Benchmark for Ca2Sb2O7 (Fd-3m)

Lattice constant a: calculated: r2SCAN meta-GGA 10.34 Å | measured: 10.32 Å (pyrochlore)
Volume: calculated: HSE06 hybrid DFT 12.54 Å³/atom; r2SCAN meta-GGA 12.58 Å³/atom; HSEsol 12.26 Å³/atom; r²SCAN+U 12.58 Å³/atom; r²SCAN+rVV10 12.48 Å³/atom | measured: 12.27 Å³/atom (diffraction)